compound; symmetry; case; theory; remark; result; lab value
GeSe; -; atomically thin sheet, -2% in-plane biaxial strain; DFT (PBEsol); without LO-TO splitting; highest Γ-point phonon frequency 231 cm⁻¹; -
GaCuPt; F-43m, No. 216; -; PET-OMat-S (machine-learned potential); -; "second-order elastic constant C11 112.9 GPa; second-order elastic constant C12 132.7 GPa; second-order elastic constant C44 -14.05 GPa"; -
CuAu-ordered Ga0.5Al0.5N; P-4m2, No. 115; -; GW (G0W0 from PBE); -; theoretical electronic band gap 3.82 eV; -
AlIn2PAs2; Cm, No. 8; external pressure of 2 GPa; DFT (PBEsol); -; electron band mass 0.05 mₑ; -
TaCoSe2Te2; P-6m2, No. 187; -; r2SCAN+rVV10; -; heat of formation -0.46 eV/atom; -
In2Al5As7; I-4m2; -3% biaxial strain in the (110) plane; DFT (PBEsol); -; "cell parameter a 4.101 Å; c lattice constant 39.30 Å; mass per unit volume 4.474 g cm⁻³; average nearest-neighbor distance ⟨dNN⟩ 2.465 Å; minimum first-shell distance around As 2.440 Å; longest As–X distance (X = first-shell neighbor) 2.582 Å"; -
Co3Li3OF7; Cm, No. 8; -; PBE+U; -; volume per atom 11.2 A^3/atom; -
TiSSe; -; atomically thin sheet, in the unit cell of SnSSe; DFT-LDA; doubtful; electron affinity (EA) 5.80 eV; -
Ga3Ta; I4/mmm, No. 139; +2% equibiaxial strain in (001), other strain components zero; MS2; -; electronic DOS in a window of about ±0.2 eV centered on the Fermi energy 0.221 states/eV per atom; -
corundum-type In2O3; R-3c; -; DFT (PBE); -; volume per atom 13.2 A^3/atom; volume 12.61 Å³/atom (diffraction)
RuMnO3; R3c, No. 161; -; r2SCAN meta-GGA; doubtful: it includes the strain energy of another functional's geometry; heat of formation -1.50 eV/atom; -
Nb5Mn5Si6; P31m; -; WC; -; net magnetic moment μ 0.55 Bohr magnetons per atom; -
NiMnCoRu; Pmmm, No. 47; in the unit cell of RuCoPdNi; DFT (PBE); -; "mean Fermi speed 2.394 10⁵ m/s; spin polarisation near the Fermi level 19.26 %; maximum spin magnetic moment on a single atom 2.926 Bohr magnetons"; -
Ti2CO2; I-4m2, No. 119; external pressure of 9 GPa; DFT (PBEsol); -; theoretical direct band gap 0.573 eV; -
ordered In0.5Ga0.5O; P6_3/mmc, No. 194; -; r2SCAN+D3(BJ); -; volume per atom 12.5 A^3/atom; -
CdPbS2; P3m1, No. 156; in the unit cell of PbZnS2; rev-vdW-DF2; -; theoretical direct band gap 1.351 eV; -
TiSi; Cmmm; -1.5% biaxial strain in the (001) plane; r2SCAN meta-GGA; -; "electronic DOS in a window of about ±0.2 eV centered on the Fermi energy 0.499 states/eV per atom; strain energy per atom 4.711 meV atom⁻¹; direction-averaged in-plane stress σip (positive for tension) -3.447 GPa"; -
Cr; Im-3m; -; rev-vdW-DF2; doubtful; K0 275 GPa; bulk modulus 162.79 GPa (298 K)
NbTaO5; Pmn2_1, No. 31; +1% [001] uniaxial strain; DFT (PBE); -; theoretical direct band gap 2.821 eV; -
GaIn3Te2S2; P3m1, No. 156; +1.5% equibiaxial strain in (0001), other strain components zero; r2SCAN meta-GGA; -; electron band mass 0.14 mₑ; -
h-BN; P6_3/mmc, No. 194; -2.4% [1-100] uniaxial strain; rev-vdW-DF2; -; frequency of the lowest Γ-point optical mode (negative values denote imaginary frequencies) 35.95 cm⁻¹; -
Zn2SeTe; P-4m2; -1% uniaxial strain along [110]; Stillinger-Weber (force field); -; volume per atom 25.6 A^3/atom; -
CuAu-ordered In0.5Ga0.5P; -; -; PET-OMat-S (machine-learned potential); -; second-order elastic constant C44 49.17 GPa; -
Mo2WTaSe8; P-6m2, No. 187; -; PBE+D3(BJ); -; heat of formation -0.67 eV/atom; -
BiRuO3; R3c; -; DFT (PBEsol); -; heat of formation -1.04 eV/atom; -
CaS; Fm-3m; on the lattice of CaSe; DFT (PBEsol); -; theoretical direct band gap 3.180 eV; unstrained CaS (NaCl type, Fm-3m): smallest direct gap 5.34 eV (single crystal, 2 K, direct gap at X point)
W2SSe2Te; P3m1, No. 156; 22% unlike-species pairs, P3m1 ordering; r2SCAN+D3(BJ); -; volume per atom 21.0 A^3/atom; -
ordered Si0.5Ge0.5; P-3m1, No. 164; under biaxial strain of +2.4% in the (11-20) plane; BLYP; without LO-TO splitting; highest Γ-point phonon frequency 434 cm⁻¹; Si0.5Ge0.5 (diamond-type random alloy, Fd-3m): highest zone-centre phonon 490 cm⁻¹ (film, 300 K, Raman scattering)
MgSnS2; P4/mmm; on the lattice of MgSnSe2; DFT (PBE); -; "average nearest-neighbor distance ⟨dNN⟩ 2.913 Å; ⟨dNN⟩ (S site, 6-fold coordination) 2.914 Å"; -
InScO3; R32, No. 155; under biaxial strain of -3% in the (0001) plane; DFT (PBE); -; volume per atom 12.2 A^3/atom; -
AlAuSSe; Cc, No. 9; in the unit cell of AgAlSSe; r2SCAN meta-GGA; -; harmonic average of the effective mass of holes over crystal directions 0.659 mₑ; -
InTlS2; I4/mcm, No. 140; in the unit cell of TlInSe2; HSE06@PBE; -; theoretical direct band gap 1.671 eV; unstrained InTlS2 (layered, C2/c): smallest direct gap 2.58 eV (10 K, absorption and reflection spectroscopy)